First-principles data

compound, space group, system, method, remark, result, experiment
orthorhombic S5 Se1 Zn6, C222, -, DFT-HSE06, -, VRH shear modulus G 33.57 GPa; isotropic Young's modulus in the Voigt–Reuss–Hill (VRH) scheme 87.27 GPa; Poisson's ratio (Hill) 0.300; polycrystalline longitudinal elastic wave velocity v_l 5.243 km s⁻¹; transverse acoustic velocity v_T in polycrystalline form 2.804 km s⁻¹; Debye temperature derived from elastic moduli 340.9 K, -
cubic In2 Ir1, Fm-3m, -, DFT-PBEsol, -, incompressibility 121 GPa, -
trigonal Ba2 O9 Pb1 Sr1 Zr2, P-3m1, -, mBEEF, -, ΔH_f -3.04 eV/atom, -
tetragonal Co1 Fe6 Ni1 Pt2, P4mm, -, SevenNet-l3i5 (machine-learned potential), -, cell volume per atom 12.6 Å3/atom, -
orthorhombic Ag2 Cd1 S2 Se2 Si1, Fmm2, -, DFT-PBEsol, -, cell volume per atom 23.2 Å3/atom, -
rhombohedral Ni4 O8 Zn1, R-3m, "neutral Zn_Ni (site 2 of 2), 26-atom simulation cell", DFT-PBEsol, not the ground state, electronic density of states near the Fermi level (within about 0.4 eV) 0.406 states/eV per atom; DOS spin polarization near E_F 16.27 %; M_tot per cell 2.669 μ_B; largest local spin magnetic moment μ_spin 1.290 μ_B, -
cubic barium silicide, -, "Cs_Ba, 1 out of 16", optB88-vdW, doubtful: it includes the strain energy of another functional's geometry, ΔE_sub 1.91 eV, -
rocksalt lead monosulfide, -, "I_S, 1 out of 16", DFT (LDA), -, computed widest gap in the density of states around E_F 0.226 eV; computed gap between the highest occupied and lowest unoccupied levels 0.000 eV, "undoped PbS (Fm-3m): band gap 0.41 eV (powder, diffuse reflectance)"